Computed values

According to DFT-PBEsol, ordered Sn$_{0.5}$Ge$_{0.5}$Te (C2/m) has a shortest interatomic distance of 2.958 Å.

At the WC level, substitutional Fe on the Ni site (site 2 of 2) in Ag1 Ni4 Zn5 (P4/mmm) (25% Fe) shows a density of states within about 0.4 eV of the Fermi energy of 0.456 states/eV per atom, a DOS spin polarization near E$_F$ of -21.87 %, a total magnetic moment per cell of 2.201 μB and a largest atomic spin magnetic moment of 2.315 μB.

According to rev-vdW-DF2, a freestanding sheet of I1 Mo1 P1 (P6$_3$mc) (1 layer) has an energy of cleavage of 0.9 J m-2.

At the DFT-PBE level, alpha-quartz silicon(IV) oxide (P3$_1$21) shows a mean atomic volume of 13 Å3/atom. In the lab, it shows a volume of 12.56 Å³/atom (298 K, diffraction).

At the PBE+D3(BJ) level, TiSnSe4 (P21/m) shows an average interlayer spacing of 5.924 Å.

According to PET-MAD-S 1.6 (machine-learned potential), substitutional Si on the Al site (4-fold site) in Al2 N1 P1 (R3m) (1 in 26) has a substitution energy of 0.2 eV.

According to DFT-HSE06, a neutral Zr vacancy in a sheet of zirconium disulphide (36-atom cell) has an electron affinity of 5.0 eV.

According to HSE06@PBE, WSSe (P3m1) has a theoretical largest spacing between adjacent energy levels near the Fermi level of 1.014 eV and a theoretical electronic gap between occupied and empty levels of 1.014 eV. Experiment gives WSSe (P3m1) an optical gap of 1.89 eV (film, 1 layer, 4 K, reflectance contrast and photoluminescence).

At the PW91 level, ordered PbS$_{0.5}$Se$_{0.5}$(100) surface (P4/nmm) (8.6 Å film) (remark: doubtful: it includes the strain energy of another functional's geometry) shows a γ$_{surf}$ of 0.2 J m-2.

At the DFT-PBE level, MnP-type molybdenum monoarsenide(010) surface (10.1 Å film) shows a γ$_{surf}$ of 1.5 J m-2.

At the rev-vdW-DF2 level, a sheet of GeSb2Se2Te2 (R3m) (2 layers) (remark: doubtful) shows a work function of 4.9 eV.

At the HSE06@PBE level, a freestanding sheet of 1T-SnSSe (2 layers) shows a theoretical band gap of 1.4 eV. Experimentally, SnSSe (alloy, P-3m1) has a band gap of 1.59 eV (nanostructure, diffuse reflectance).